Simulation summary

When Fe3 V1 Zr2 (No. 166) (at 12 GPa) is calculated with r2SCAN+rVV10 (remark: doubtful), the average volume per atom is 14 Å^3/atom.
When Ag6 Ir1 Sc1 (No. 225) is calculated with PBEsol, the average volume per atom is 17 Å^3/atom.
When ZrPtCoAl (F-43m) is calculated with PBEsol (remark: not the ground state), the average volume per atom is 15 Å^3/atom.
We ran HSE06+D3(BJ) on As1 Ga1 Si1 Te1 (No. 156) and found that its average volume per atom is 25 Å^3/atom.
We ran rMS-RPBEl on Cs2PoCl6 (Fm-3m) and found that its average volume per atom is 42 Å^3/atom.
We ran PBEsol on ScWB2 (Amm2) and found that its average volume per atom is 11 Å^3/atom.
We ran r2SCAN on YNbSe4 (C2/c) (-1% biaxial strain in the (010) plane) and found that its average volume per atom is 25 Å^3/atom.
When As2 La3 Sb1 (No. 71) is calculated with r2SCAN, the average volume per atom is 32 Å^3/atom.
When Ag1 Rh1 Se2 (No. 160) is calculated with PET-OMAD-S (machine-learned potential), the average volume per atom is 19 Å^3/atom.
We ran r2SCAN on Sr2IrH5 (I4mm) and found that its average volume per atom is 14 Å^3/atom.
When Cu2P (Fm-3m) is calculated with HSE06, the average volume per atom is 14 Å^3/atom.
When As2 Ga1 In4 Sb3 (No. 160) is calculated with PBEsol, the average volume per atom is 31 Å^3/atom.
When Br1 S1 Sb2 Sc1 Se3 (No. 8) is calculated with PBEsol, the average volume per atom is 25 Å^3/atom.
When AlScIn2N4 (Cmmm) is calculated with PBEsol, the average volume per atom is 11 Å^3/atom.
We ran r2SCAN on barium antimonate (BaSb<sub>2</sub>O<sub>6</sub>) (No. 123) ((001) in-plane biaxial strain of +1%) and found that its average volume per atom is 14 Å^3/atom. When unstrained BaSb2O6 (P-31m) is measured, the volume is 15.59 Å³/atom (294 K, diffraction).
When vanadium phosphide (VP) (No. 109) is calculated with HSE06, the average volume per atom is 13 Å^3/atom. In the lab, VP (P63/mmc) shows a volume of 13.62 Å³/atom (diffraction).